First-principles data

1. CdBeV4O8 (F-43m, cubic): SevenNet-l3i5 (machine-learned potential) lowest ω_opt(Γ) (< 0 if imaginary) -390.9 1/cm
2. BC8 elemental silicon: EDIP (force field) lowest ω_opt(Γ) (< 0 if imaginary) 97.08 1/cm
3. ordered PbSe0.8Te0.2 (I-4m2, tetragonal): PBEsol volume per atom 40.4 Å^3/atom
4. ordered Ga0.75Al0.25As (P3m1, trigonal), uniaxially strained by +1.5% along [0001]: PBEsol energy relative to the unstrained structure 2.182 meV per atom, uniaxial normal stress (compression negative) 2.038 GPa
5. RuPtCu2Al8 (C222, orthorhombic), -1.5% equibiaxial strain in (001): PET-MAD-S 1.6 (machine-learned potential) volume per atom 15.0 Å^3/atom
6. AuAlSe2 (R3m, rhombohedral): LAK computed electronic band gap 0.00 eV
7. ordered Mg0.5Zn0.5O (P3m1, trigonal), +1% equibiaxial strain in (0001): LAK computed electronic band gap 2.43 eV [expt.: Mg0.5Zn0.5O (alloy): band gap 4.5 eV (film, metastable solid solution)]
8. CeZr (R-3m): PBEsol volumetric mass density 8.043 g/cm3, avg. NN distance rNN 3.203 Å, lattice parameter a 3.203 Å, average Zr-site bond length (12 nearest neighbors) 3.233 Å
9. ordered InSe0.5S0.5 (P3m1, trigonal), under 1.5 GPa: PBE0@PBE computed electronic band gap 1.88 eV
10. LaSb2FeO6 (R3, rhombohedral): SCAN net spin moment 0.50 μ_B/atom
11. ordered Mo0.25W0.75S2 (Imm2, orthorhombic), +1.6% equibiaxial strain in (001): GFN1-xTB (tight binding) computed minimum vertical band gap 1.489 eV [expt.: Mo0.25W0.75S2 (alloy, P63/mmc): band gap 2.27 eV (1 layer, 300 K, scanning tunnelling spectroscopy)]
12. In2SbAsSeTe5 (Pm, monoclinic): PBE+D3(BJ) lattice parameter a 7.187 Å, b lattice parameter 4.166 Å, lattice parameter c 9.883 Å, volumetric mass density 6.620 g/cm3, avg. NN distance rNN 2.890 Å, cell angle beta (conventional cell) 104.2 °
13. Cd2ZnS3 (C2), +2% biaxial strain in the (001) plane, other dimensions held: PET-OMat-S+D3(BJ) (machine-learned potential) energy relative to the unstrained structure 7.817 meV per atom, average in-plane normal stress (+ tensile, − compressive) 2.597 GPa
14. CaF2-type cobalt disilicide, under 2 GPa: GFN1-xTB (tight binding) volume per atom 13.5 Å^3/atom [expt.: CoSi2 (Fm-3m) at ambient pressure: volume 12.87 Å³/atom (diffraction)]
15. Li2MnVF7 (Imma, orthorhombic): PBE+U ΔHf -3.06 eV atom⁻¹
16. ordered SnTe1.5S0.5 (Cm, monoclinic), +3% biaxial strain in (010), no Poisson relaxation: r²SCAN+D3(BJ) density of electronic states g(E) within roughly 0.4 eV on either side of the Fermi level 0.325 states/eV per atom, energy relative to the unstrained structure 10.11 meV per atom, average in-plane normal stress (+ tensile, − compressive) 1.681 GPa
17. Zn2InAlO5 (P63/mmc): WC volume per atom 11.5 Å^3/atom
18. SnAsGe2 (Pmm2, orthorhombic): LDA volume per atom 20.4 Å^3/atom
19. germanium(II) selenide, 2D slab, +2% in-plane uniaxial strain perpendicular to the shortest lattice vector: LDA ionization potential 4.47 eV
20. PbGe2Te2Se (P1): r²SCAN+rVV10 (remark: doubtful: it includes the strain energy of another functional's geometry) ΔHf -0.21 eV atom⁻¹
21. Mn4P (Pm-3m, cubic): r²SCAN (remark: not the ground state) volume per atom 17.0 Å^3/atom
22. aluminium arsenide, uniaxially strained by -1.2% along [001]: GW (G0W0 from PBE) computed minimum vertical band gap 2.699 eV [expt.: unstrained AlAs (F-43m): smallest direct gap 3.02 eV (300 K)]
23. Mg2ZnO3 (Immm, orthorhombic): PBEsol (remark: without LO-TO splitting) highest Γ-point phonon frequency 488 1/cm
24. PbGe3S4 (Pm, monoclinic), lattice fixed to that of PbGe3Se4: optB88-vdW harmonic average of the effective mass of holes over crystal directions 1.487 m_0